Calculated properties

Crystal	Space group	Case	Method	Result	experiment
InOF	Fddd	-	PBE	net magnetization 0.00 Bohr magnetons per atom	-
orthorhombic AuPdMg	Pnma	-	r2SCAN	net magnetization 0.00 Bohr magnetons per atom	-
hexagonal BiVO4 (bismuth vanadate)	P6_422	-	PBE	calculated band gap 2.42 eV	-
hexagonal Cu2Pt9Ca2B4	P6/mmm	-	PBE	cell volume per atom 16.3 A^3/atom	-
cubic RhSmSe	F-43m	-	PBE	mass per unit volume 8.39 g/cm^3; formation energy ΔEcp relative to the most competing phases 238 meV per atom; density of states at the Fermi energy 0.02 per eV per atom	-
TaNiB	Cmcm	-	r2SCAN	heat of formation -0.64 eV atom⁻¹	-
monoclinic MoCuPb2O6	C2/m	-	the learned potential PET-MAD, at its own relaxed structure and not DFT's	V0 (MLIP-relaxed structure) 16.02 A^3/atom; formation energy ΔEf with structures relaxed and evaluated by a machine-learned interatomic potential -1.496 eV atom⁻¹; ΔE_MLIP vs. competing phases (all phases MLIP-relaxed) 86 meV per atom	-
monoclinic Fe2TlSe2	C2/m	-	r2SCAN+rVV10	mass per unit volume 7.50 g/cm^3; formation energy ΔEcp relative to the most competing phases 53 meV per atom; cohesive energy of the solid 3.85 eV atom⁻¹	-
orthorhombic CuLi3O2	Cmme	-	r2SCANh	heat of formation -1.60 eV atom⁻¹	-
RbCN	Imm2	compare: mixture	PBE	volume per atom (PBE) 27.42 A^3/atom; GGA-PBE formation energy E_form -0.262 eV atom⁻¹	RbCN (Fm-3m): formation enthalpy = -117 kJ/mol (298.15 K)
triclinic Ca2Al2B4O11	P-1	-	DD-r2SCANH	calculated band gap 9.05 eV	-
Na2AcCmPo4	I-4m2	-	r2SCAN	cell volume per atom 37.5 A^3/atom	-
rhombohedral Co2LiTeO6	R3	-	r2SCAN+U	cell volume per atom 10.1 A^3/atom	-
orthorhombic VZn2N3	Cmc2_1	-	HSE06	calculated band gap 2.34 eV	VZn2N3 (alloy, P63mc): band gap = 2.15 eV (film, optical transmittance edge)
Hg2CrO4	Fd-3m	-	r2SCAN+U	cell volume per atom 14.8 A^3/atom	-
tetragonal FeMnSe2	I-42d	-	r2SCAN	mass per unit volume 4.72 g/cm^3; formation energy ΔEcp relative to the most competing phases 62 meV per atom; cohesive energy of the solid 3.85 eV atom⁻¹	-